- Ba3In2O6 (I4/mmm): hybrid DFT (HSE06) calculated band-gap energy 2.10 eV [observed: band gap = 2.8 eV (tetragonal, powder)]
- Ge2TeI2 (P-3m1): hybrid DFT (HSE06) calculated band-gap energy 1.64 eV
- BaSi2As2Te2 (Cccm): hybrid DFT (HSE06) calculated band-gap energy 0.97 eV
- calcium iodide (CaI2) (Pnnm): hybrid DFT (HSE06) calculated band-gap energy 4.54 eV [observed: CaI2 (P-3m1): band gap = 6.0 eV]